{"compound": "trititanium aluminide", "space_group": "P63/mmc, #194", "system": "+1% isotropic strain within the (11-20) plane", "method": "HSE06 hybrid DFT", "mean atomic volume [Å^3/atom]": 17, "expt.": "unstrained Ti3Al (P63/mmc): volume 16.72 Å³/atom (300 K, diffraction)"}
{"compound": "InSb4Te7", "space_group": "P-3m1, #164", "system": "-0.8% isotropic strain within the (0001) plane", "method": "r2SCAN+D3(BJ)", "strain perpendicular to the (0001) plane [%]": 0.863}
{"compound": "Pt2SiGe2", "space_group": "R3m, #160", "method": "OFR2", "calculated bandgap energy [eV]": 0.0}
{"compound": "ZnWV", "space_group": "P3m1, #156", "system": "+2% isotropic strain within the (11-20) plane", "method": "SevenNet-0 (machine-learned potential)", "strain energy per atom [meV atom⁻¹]": 10.45, "mean in-plane stress σ∥ (positive = tensile) [GPa]": 5.527}
{"compound": "AgCd2GaSe4", "space_group": "Cm", "method": "r2SCAN meta-GGA", "distance from gallium to the closest atom in its first coordination shell [Å]": 2.373, "maximum distance from Ga to its first-shell neighbors [Å]": 2.544}
{"compound": "GaIn5P4Sb2", "space_group": "Pm, #6", "method": "DFT-LDA", "calculated bandgap energy [eV]": 0.0}
{"compound": "CoFe3N4", "space_group": "Amm2", "method": "MS1", "remark": "doubtful: it includes the strain energy of another functional's geometry", "energy relative to the Pc ordering [meV atom⁻¹]": 1.841}
{"compound": "WMo2Si3C6", "space_group": "P3m1, #156", "method": "HSE06 hybrid DFT", "calculated bandgap energy [eV]": 0.0}
{"compound": "C2H6Br5SeTa", "space_group": "Cmc21", "system": "+0.8% biaxial strain in the (100) plane", "method": "mBEEF", "direction-averaged hole mass mh (harmonic mean) [m_0]": 2.768}
{"compound": "Sc2Pb2O5", "space_group": "P4/mmm, #123", "method": "r2SCAN meta-GGA", "E_f [eV per atom]": -2.5}
{"compound": "ordered Al0.4Ga0.6P0.8As0.2", "space_group": "R3m, #160", "method": "DFT (PBEsol)", "direction-averaged hole mass mh (harmonic mean) [m_0]": 0.272}
{"compound": "Ag4FeY5", "space_group": "P4/mmm, #123", "method": "HSE06 hybrid DFT", "remark": "doubtful", "E_f [eV per atom]": -0.3}
{"compound": "CuCoVNb5", "space_group": "Pmm2, #25", "method": "PET-OMat-S (machine-learned potential)", "G_VRH [GPa]": 64.25, "Young's modulus (Voigt–Reuss–Hill average) [GPa]": 170.9, "νH": 0.330, "longitudinal acoustic velocity (polycrystalline average) [km s⁻¹]": 5.540, "isotropic aggregate VS [km s⁻¹]": 2.792, "θD from elastic constants [K]": 369.4}
{"compound": "Al2NiFe2B2", "space_group": "Cmmm, #65", "method": "SevenNet-l3i5 (machine-learned potential)", "compression modulus [GPa]": 166}
{"compound": "Os3Ge", "space_group": "Pm-3m, #221", "method": "PBEsol+SOC", "density of states within about 0.2 eV of the Fermi energy [states/eV per atom]": 1.543, "largest atomic spin magnetic moment [Bohr magnetons]": 0.143, "maximum absolute local orbital moment [Bohr magnetons]": 0.047}
{"compound": "Be2Cd3S5", "space_group": "Imm2, #44", "method": "TASK", "direction-averaged hole mass mh (harmonic mean) [m_0]": 0.570}
{"compound": "SrAu2Ga2", "space_group": "P4/nmm", "system": "at 3 GPa", "method": "HSEsol+SOC", "calculated bandgap energy [eV]": 0.0}
{"compound": "Cu4AuY", "space_group": "F-43m, #216", "method": "r2SCAN meta-GGA", "mean atomic volume [Å^3/atom]": 15}
{"compound": "CeCs2I6", "space_group": "Fm-3m, #225", "method": "DFT (PBEsol)", "remark": "without LO-TO splitting", "highest Γ-point phonon frequency [cm^-1]": 166}
{"compound": "L12 TiCo3", "space_group": "Pm-3m", "system": "+0.75% uniaxial strain along [111]", "method": "DFT (PBEsol)", "remark": "doubtful", "magnetic moment [μB per atom]": 0.6}
{"compound": "SnMnSr", "space_group": "P4/nmm, #129", "system": "at 2 GPa", "method": "r2SCAN meta-GGA", "volume change [%]": -4.223}
{"compound": "PtAg", "space_group": "Fd-3m", "method": "BLYP", "remark": "doubtful", "density of states within about 0.2 eV of the Fermi energy [states/eV per atom]": 0.493}
{"compound": "W2Ti2C3", "space_group": "R3m, #160", "method": "MACE-MPA-0 (machine-learned potential)", "lowest zone-center optical phonon frequency (negative if imaginary) [cm^-1]": 63.94}
{"compound": "C6H11NSe5", "space_group": "P1", "method": "HSE06+D3", "maximum distance from H to its first-shell neighbors [Å]": 1.493}